Mg2PdZn (P4/mmm), -1% uniaxial strain along [110] / DFT-LDA (remark: doubtful) / average Fermi velocity 9.519 10⁵ m/s
VAs (P63/mmc) / WC (remark: doubtful) / average Fermi velocity 2.066 10⁵ m/s
MnTe (P63/mmc), +2.4% biaxial strain in the (0001) plane / TPSS / average Fermi velocity 3.046 10⁵ m/s / maximum spin magnetic moment on a single atom 3.919 Bohr magnetons; vs measured: MnTe (P63/mmc): ordered moment 4.62 μB (for Mn, at 2 K, by neutron diffraction, on a single crystal)
body-centered cubic Au / r2SCAN meta-GGA / average Fermi velocity 14.88 10⁵ m/s / elastic stiffness coefficient c11 145.2 GPa / elastic stiffness coefficient c12 155.7 GPa / elastic stiffness coefficient c44 59.12 GPa